Calculated properties

Task: estimate the r²SCAN+D3(BJ) result for NaLiZrF6 [P312].
Answer: mean electronic dielectric constant ε∞ 2.154, static refractive index n(0) averaged over directions 1.468 and ne − no 0.008

Q: What does DFT-LDA give for zinc blende AlP?
A: The mean electronic dielectric constant ε∞ is 8.414, the static refractive index n(0) averaged over directions is 2.901 and the ne − no is 0.000.
In the lab, it shows an electronic permittivity of 7.54 and a refractive index of 3.027 (at 506 nm, at the band gap energy).

Task: estimate the DFT-LDA result for B2 KH.
Answer: mean electronic dielectric constant ε∞ 3.410, static refractive index n(0) averaged over directions 1.847 and ne − no 0.000
In experiments on KH (cubic, Fm-3m), the refractive index is 1.453 (at 589 nm).

Task: estimate the r2SCAN meta-GGA result for Na2 S3 Sc1 Se1 Y1 [#6].
Answer: mean electronic dielectric constant ε∞ 5.294 and static refractive index n(0) averaged over directions 2.301

Task: estimate the r2SCAN meta-GGA result for Sr5N2S2 [C2/m] (remark: doubtful).
Answer: mean electronic dielectric constant ε∞ 5.137 and static refractive index n(0) averaged over directions 2.267

Q: What does DFT (PBEsol) give for Ag3 Au1 Te2 [#155] (remark: doubtful)?
A: The mean electronic dielectric constant ε∞ is 13.76 and the static refractive index n(0) averaged over directions is 3.709.

Q: What does r2SCAN meta-GGA give for Cl4 K1 O2 Rb1 Ru1 [#119]?
A: The mean electronic dielectric constant ε∞ is 2.946 and the static refractive index n(0) averaged over directions is 1.716.

Task: estimate the r2SCAN meta-GGA result for Br1 Cl1 F4 Hf1 K2 [#8].
Answer: mean electronic dielectric constant ε∞ 2.370 and static refractive index n(0) averaged over directions 1.540

Q: What does DFT (PBEsol) give for O5 Sr1 Te1 Zn1 [#15]?
A: The mean electronic dielectric constant ε∞ is 4.033 and the static refractive index n(0) averaged over directions is 2.008.

Q: What does DFT (PBEsol) give for BeMgZn2Te4 [P-42m]?
A: The mean electronic dielectric constant ε∞ is 7.758, the static refractive index n(0) averaged over directions is 2.785 and the ne − no is -0.001.

Task: estimate the r²SCAN+D3(BJ) result for Ge1 Mg2 O4 [#36].
Answer: mean electronic dielectric constant ε∞ 3.391 and static refractive index n(0) averaged over directions 1.842
In the lab, Ge1 Mg2 O4 (spinel, Fd-3m) shows a refractive index of 1.768 (at 589 nm).

Task: estimate the r2SCAN meta-GGA result for Ca1 Mg3 Se4 [#8].
Answer: mean electronic dielectric constant ε∞ 4.140 and static refractive index n(0) averaged over directions 2.035

Task: estimate the r2SCAN meta-GGA result for In1 Rb2 Sb1 Te4 [#10] (remark: doubtful).
Answer: mean electronic dielectric constant ε∞ 9.500 and static refractive index n(0) averaged over directions 3.082

Task: estimate the DFT (PBEsol) result for Al1 Bi1 O6 Zn2 [#146] (-3% (11-20) biaxial strain, out-of-plane dimension fixed) (remark: doubtful).
Answer: mean electronic dielectric constant ε∞ 5.641 and static refractive index n(0) averaged over directions 2.375

Task: estimate the r2SCAN meta-GGA result for Ac1 Na1 Pb2 S2 Se2 [#44] (remark: doubtful).
Answer: mean electronic dielectric constant ε∞ 9.555 and static refractive index n(0) averaged over directions 3.091

Q: What does r2SCAN meta-GGA give for Mg3ZnS2Te2 [C2]?
A: The mean electronic dielectric constant ε∞ is 4.994 and the static refractive index n(0) averaged over directions is 2.235.

Task: estimate the r2SCAN meta-GGA result for SrBiBS4 [C2/m].
Answer: mean electronic dielectric constant ε∞ 6.135 and static refractive index n(0) averaged over directions 2.477

Task: estimate the r²SCAN+D3(BJ)-ATM result for Ag2 Ba2 S4 Se1 Te1 Y2 [#38].
Answer: mean electronic dielectric constant ε∞ 6.033 and static refractive index n(0) averaged over directions 2.456

Task: estimate the r²SCAN+D3(BJ)-ATM result for Ba2 Bi1 O6 Ta1 [#148].
Answer: mean electronic dielectric constant ε∞ 5.135, static refractive index n(0) averaged over directions 2.266 and ne − no -0.022

Task: estimate the EV93 result for In2Al2P3Sb [Pmm2] (remark: doubtful).
Answer: mean electronic dielectric constant ε∞ 9.419 and static refractive index n(0) averaged over directions 3.069

Q: What does DFT (PBEsol) give for La1 S2 Te2 Tl2 Y1 [#10] (remark: doubtful)?
A: The mean electronic dielectric constant ε∞ is 9.116 and the static refractive index n(0) averaged over directions is 3.019.

Task: estimate the DFT-LDA result for Cl3 I3 Lu2 [#174].
Answer: mean electronic dielectric constant ε∞ 4.574 and static refractive index n(0) averaged over directions 2.139

Q: What does DFT (PBEsol) give for K1 Po2 Rb3 [#115]?
A: The mean electronic dielectric constant ε∞ is 3.900 and the static refractive index n(0) averaged over directions is 1.975.

Q: What does DFT (PBEsol) give for NaIrSe2 [R3m] (remark: doubtful)?
A: The mean electronic dielectric constant ε∞ is 12.90 and the static refractive index n(0) averaged over directions is 3.591.

Q: What does AM05 give for Ba1 F6 Sn1 [#225]?
A: The mean electronic dielectric constant ε∞ is 1.825, the static refractive index n(0) averaged over directions is 1.351 and the ne − no is 0.000.

Q: What does DFT (PBEsol) give for Ge3 Pt4 Si1 Ti4 [#38] (remark: doubtful)?
A: The mean electronic dielectric constant ε∞ is 18.87, the direction-averaged lattice contribution to the thermal conductivity at room temperature is 22.61 W m⁻¹ K⁻¹, the average lattice thermal conductivity of the isotopically pure crystal at room temperature is 23.02 W m⁻¹ K⁻¹ and the static refractive index n(0) averaged over directions is 4.344.

Task: estimate the r2SCAN meta-GGA result for Ba1 Ca1 O4 Sr2 [#123].
Answer: mean electronic dielectric constant ε∞ 3.639, static refractive index n(0) averaged over directions 1.908 and ne − no 0.001

Task: estimate the r2SCAN meta-GGA result for Ag1 Li1 Te1 [#62] (lattice fixed to that of NaLiTe) (remark: doubtful).
Answer: mean electronic dielectric constant ε∞ 7.240 and static refractive index n(0) averaged over directions 2.691

Task: estimate the DFT (PBEsol) result for Bi1 Br5 Cl1 Hg1 Rb1 [#1].
Answer: mean electronic dielectric constant ε∞ 3.762 and static refractive index n(0) averaged over directions 1.940

Q: What does DFT (PBEsol) give for Ga2 S3 [#70] (remark: doubtful)?
A: The mean electronic dielectric constant ε∞ is 10.03 and the static refractive index n(0) averaged over directions is 3.167.
As measured, Ga2 S3 (γ, F-43m) has an electronic permittivity of 5.8 (298 K, infrared reflectivity).

Q: What does DFT (PBEsol) give for Cl5 F1 Sr1 Zn2 [#8]?
A: The mean electronic dielectric constant ε∞ is 2.646 and the static refractive index n(0) averaged over directions is 1.627.

Task: estimate the DFT (PBEsol) result for Ag1 Br3 Fr2 I3 Lu1 [#42].
Answer: mean electronic dielectric constant ε∞ 4.302 and static refractive index n(0) averaged over directions 2.074